Computed values

SiAsTe₃ [R-3]
functional: r2SCAN+rVV10 and r2SCAN
frequency of the most intense Raman mode: 114 cm^-1
percentage of the total Raman spectral area in the strongest line: 37
absolute Raman scattering efficiency of the strongest line: 54000 ×10⁻⁹ per cm per sr
total Raman efficiency S_tot: 150000 ×10⁻⁹ per cm per sr
average ion-clamped dielectric constant: 18.08

SnGeO₃ [R-3]
functional: r2SCAN+rVV10 and r2SCAN
frequency of the most intense Raman mode: 119 cm^-1
percentage of the total Raman spectral area in the strongest line: 49
absolute Raman scattering efficiency of the strongest line: 800 ×10⁻⁹ per cm per sr
total Raman efficiency S_tot: 1600 ×10⁻⁹ per cm per sr
average ion-clamped dielectric constant: 4.43

ordered Mg₀.₅Cd₀.₅Se [R3m]
functional: r2SCAN+rVV10 and r2SCAN
frequency of the most intense Raman mode: 179 cm^-1
percentage of the total Raman spectral area in the strongest line: 42
absolute Raman scattering efficiency of the strongest line: 45 ×10⁻⁹ per cm per sr
total Raman efficiency S_tot: 110 ×10⁻⁹ per cm per sr
average ion-clamped dielectric constant: 5.21

Al₄C₂SeS [I-4]
functional: r2SCAN
frequency of the most intense Raman mode: 371 cm^-1
percentage of the total Raman spectral area in the strongest line: 23
absolute Raman scattering efficiency of the strongest line: 62 ×10⁻⁹ per cm per sr
total Raman efficiency S_tot: 270 ×10⁻⁹ per cm per sr
average ion-clamped dielectric constant: 6.32

chalcopyrite MgSnP₂
functional: r2SCAN
frequency of the most intense Raman mode: 296 cm^-1
percentage of the total Raman spectral area in the strongest line: 42
absolute Raman scattering efficiency of the strongest line: 2200 ×10⁻⁹ per cm per sr
total Raman efficiency S_tot: 5200 ×10⁻⁹ per cm per sr
average ion-clamped dielectric constant: 8.13

CaAl₂Se₄ [Cccm]
functional: r2SCAN+rVV10 and r2SCAN
frequency of the most intense Raman mode: 218 cm^-1
percentage of the total Raman spectral area in the strongest line: 56
absolute Raman scattering efficiency of the strongest line: 1300 ×10⁻⁹ per cm per sr
total Raman efficiency S_tot: 2300 ×10⁻⁹ per cm per sr
average ion-clamped dielectric constant: 5.38

SrNb2O6 [P21/c]
functional: r2SCAN
frequency of the most intense Raman mode: 551 cm^-1
percentage of the total Raman spectral area in the strongest line: 21
absolute Raman scattering efficiency of the strongest line: 1200 ×10⁻⁹ per cm per sr
total Raman efficiency S_tot: 5700 ×10⁻⁹ per cm per sr
average ion-clamped dielectric constant: 4.71

NaBa₄CuO₄(CO₃)₂ [I-42m]
functional: r2SCAN
frequency of the most intense Raman mode: 618 cm^-1
percentage of the total Raman spectral area in the strongest line: 36
absolute Raman scattering efficiency of the strongest line: 220 ×10⁻⁹ per cm per sr
total Raman efficiency S_tot: 600 ×10⁻⁹ per cm per sr
average ion-clamped dielectric constant: 3.50

AgC6F5 [Cmcm]
functional: r2SCAN+rVV10 and r2SCAN
frequency of the most intense Raman mode: 109 cm^-1
percentage of the total Raman spectral area in the strongest line: 18
absolute Raman scattering efficiency of the strongest line: 120 ×10⁻⁹ per cm per sr
total Raman efficiency S_tot: 680 ×10⁻⁹ per cm per sr
average ion-clamped dielectric constant: 3.03

BeTe [F-43m]
functional: r2SCAN
frequency of the most intense Raman mode: 456 cm^-1
percentage of the total Raman spectral area in the strongest line: 100
absolute Raman scattering efficiency of the strongest line: 730 ×10⁻⁹ per cm per sr
total Raman efficiency S_tot: 730 ×10⁻⁹ per cm per sr
average ion-clamped dielectric constant: 6.88
measured: electronic permittivity = 7 (zinc blende, 298 K, infrared reflection)

ceria (CeO₂) [Fm-3m]
functional: r2SCAN
frequency of the most intense Raman mode: 435 cm^-1
percentage of the total Raman spectral area in the strongest line: 100
absolute Raman scattering efficiency of the strongest line: 4400 ×10⁻⁹ per cm per sr
total Raman efficiency S_tot: 4400 ×10⁻⁹ per cm per sr
average ion-clamped dielectric constant: 6.93
measured: electronic permittivity = 5.31 (single crystal, transmissivity and reflectivity)

Heusler Co2HfSn [Fm-3m]
functional: r2SCAN
frequency of the most intense Raman mode: 202 cm^-1

LaTa₃O₉ [C2/m]
functional: r2SCAN
frequency of the most intense Raman mode: 59 cm^-1
percentage of the total Raman spectral area in the strongest line: 26
absolute Raman scattering efficiency of the strongest line: 330 ×10⁻⁹ per cm per sr
total Raman efficiency S_tot: 1300 ×10⁻⁹ per cm per sr
average ion-clamped dielectric constant: 4.82

yttrium calcium oxyborate (Ca₄YO(BO₃)₃) [Cm]
functional: r2SCAN
frequency of the most intense Raman mode: 940 cm^-1
percentage of the total Raman spectral area in the strongest line: 14
absolute Raman scattering efficiency of the strongest line: 11 ×10⁻⁹ per cm per sr
total Raman efficiency S_tot: 78 ×10⁻⁹ per cm per sr
average ion-clamped dielectric constant: 3.02

Ca2MgTeO6 [P21/c]
functional: r2SCAN
frequency of the most intense Raman mode: 741 cm^-1
percentage of the total Raman spectral area in the strongest line: 66
absolute Raman scattering efficiency of the strongest line: 250 ×10⁻⁹ per cm per sr
total Raman efficiency S_tot: 370 ×10⁻⁹ per cm per sr
average ion-clamped dielectric constant: 3.45

SrSn(PO₄)₂ [C2/c]
functional: r2SCAN
frequency of the most intense Raman mode: 365 cm^-1
percentage of the total Raman spectral area in the strongest line: 41
absolute Raman scattering efficiency of the strongest line: 95 ×10⁻⁹ per cm per sr
total Raman efficiency S_tot: 230 ×10⁻⁹ per cm per sr
average ion-clamped dielectric constant: 2.76

BaSrAg₂S₂F₂ [P4mm]
functional: r2SCAN
frequency of the most intense Raman mode: 60 cm^-1
percentage of the total Raman spectral area in the strongest line: 43
absolute Raman scattering efficiency of the strongest line: 350 ×10⁻⁹ per cm per sr
total Raman efficiency S_tot: 820 ×10⁻⁹ per cm per sr
average ion-clamped dielectric constant: 4.70

beta-barium hexafluorozirconate
functional: r2SCAN
frequency of the most intense Raman mode: 555 cm^-1
percentage of the total Raman spectral area in the strongest line: 40
absolute Raman scattering efficiency of the strongest line: 30 ×10⁻⁹ per cm per sr
total Raman efficiency S_tot: 75 ×10⁻⁹ per cm per sr
average ion-clamped dielectric constant: 2.45

Hf₂ZrPt₄Sb₄ [I-42m]
functional: r2SCAN
frequency of the most intense Raman mode: 165 cm^-1
percentage of the total Raman spectral area in the strongest line: 33
absolute Raman scattering efficiency of the strongest line: 2200 ×10⁻⁹ per cm per sr
total Raman efficiency S_tot: 6500 ×10⁻⁹ per cm per sr
average ion-clamped dielectric constant: 15.60

YScSi₂O₇ [C2]
functional: r2SCAN
frequency of the most intense Raman mode: 429 cm^-1
percentage of the total Raman spectral area in the strongest line: 12
absolute Raman scattering efficiency of the strongest line: 15 ×10⁻⁹ per cm per sr
total Raman efficiency S_tot: 120 ×10⁻⁹ per cm per sr
average ion-clamped dielectric constant: 3.22

Sb₃AsS₆ [Pmc2₁]
functional: r2SCAN+rVV10 and r2SCAN
frequency of the most intense Raman mode: 59 cm^-1
percentage of the total Raman spectral area in the strongest line: 18
absolute Raman scattering efficiency of the strongest line: 25000 ×10⁻⁹ per cm per sr
total Raman efficiency S_tot: 140000 ×10⁻⁹ per cm per sr
average ion-clamped dielectric constant: 11.48

W₂MoSe₂S₄ [P3m1]
functional: r2SCAN+rVV10 and r2SCAN
frequency of the most intense Raman mode: 247 cm^-1
percentage of the total Raman spectral area in the strongest line: 38
absolute Raman scattering efficiency of the strongest line: 1500 ×10⁻⁹ per cm per sr
total Raman efficiency S_tot: 4000 ×10⁻⁹ per cm per sr
average ion-clamped dielectric constant: 10.91

ordered Mg₀.₅Zn₀.₅Te [P3m1]
functional: r2SCAN+rVV10 and r2SCAN
frequency of the most intense Raman mode: 130 cm^-1
percentage of the total Raman spectral area in the strongest line: 34
absolute Raman scattering efficiency of the strongest line: 23 ×10⁻⁹ per cm per sr
total Raman efficiency S_tot: 68 ×10⁻⁹ per cm per sr
average ion-clamped dielectric constant: 6.29

33R-SiC [R3m]
functional: r2SCAN
frequency of the most intense Raman mode: 789 cm^-1
percentage of the total Raman spectral area in the strongest line: 32
absolute Raman scattering efficiency of the strongest line: 49 ×10⁻⁹ per cm per sr
total Raman efficiency S_tot: 150 ×10⁻⁹ per cm per sr
average ion-clamped dielectric constant: 6.61
measured: SiC (F-43m): electronic permittivity = 6.52

orthorhombic LaInO3 [Pnma]
functional: r2SCAN
frequency of the most intense Raman mode: 383 cm^-1
percentage of the total Raman spectral area in the strongest line: 14
absolute Raman scattering efficiency of the strongest line: 53 ×10⁻⁹ per cm per sr
total Raman efficiency S_tot: 380 ×10⁻⁹ per cm per sr
average ion-clamped dielectric constant: 4.48

Ag3AsSe3 [R3c]
functional: r2SCAN
frequency of the most intense Raman mode: 241 cm^-1
percentage of the total Raman spectral area in the strongest line: 44
absolute Raman scattering efficiency of the strongest line: 7900 ×10⁻⁹ per cm per sr
total Raman efficiency S_tot: 18000 ×10⁻⁹ per cm per sr
average ion-clamped dielectric constant: 8.93

hexagonal cadmium telluride
functional: r2SCAN+rVV10 and r2SCAN
frequency of the most intense Raman mode: 141 cm^-1
percentage of the total Raman spectral area in the strongest line: 39
absolute Raman scattering efficiency of the strongest line: 100 ×10⁻⁹ per cm per sr
total Raman efficiency S_tot: 250 ×10⁻⁹ per cm per sr
average ion-clamped dielectric constant: 7.28
measured: CdTe (zincblende, F-43m): electronic permittivity = 7.2 (300 K)

Ca(SCN)2 [C2/c]
functional: r2SCAN
frequency of the most intense Raman mode: 157 cm^-1
percentage of the total Raman spectral area in the strongest line: 16
absolute Raman scattering efficiency of the strongest line: 270 ×10⁻⁹ per cm per sr
total Raman efficiency S_tot: 1700 ×10⁻⁹ per cm per sr
average ion-clamped dielectric constant: 3.51

SrCaAuSb [F-43m]
functional: r2SCAN+rVV10 and r2SCAN
frequency of the most intense Raman mode: 154 cm^-1
percentage of the total Raman spectral area in the strongest line: 64
absolute Raman scattering efficiency of the strongest line: 11000 ×10⁻⁹ per cm per sr
total Raman efficiency S_tot: 17000 ×10⁻⁹ per cm per sr
average ion-clamped dielectric constant: 23.21

Ba2WMoO8 [I-4]
functional: r2SCAN
frequency of the most intense Raman mode: 326 cm^-1
percentage of the total Raman spectral area in the strongest line: 19
absolute Raman scattering efficiency of the strongest line: 130 ×10⁻⁹ per cm per sr
total Raman efficiency S_tot: 670 ×10⁻⁹ per cm per sr
average ion-clamped dielectric constant: 3.32

Ag4P2S7 [C2/c]
functional: r2SCAN
frequency of the most intense Raman mode: 384 cm^-1
percentage of the total Raman spectral area in the strongest line: 37
absolute Raman scattering efficiency of the strongest line: 2500 ×10⁻⁹ per cm per sr
total Raman efficiency S_tot: 6700 ×10⁻⁹ per cm per sr
average ion-clamped dielectric constant: 6.17

In2AlAs3 [I-4m2]
functional: r2SCAN+rVV10 and r2SCAN
frequency of the most intense Raman mode: 78 cm^-1
percentage of the total Raman spectral area in the strongest line: 22
absolute Raman scattering efficiency of the strongest line: 1500 ×10⁻⁹ per cm per sr
total Raman efficiency S_tot: 6700 ×10⁻⁹ per cm per sr
average ion-clamped dielectric constant: 10.56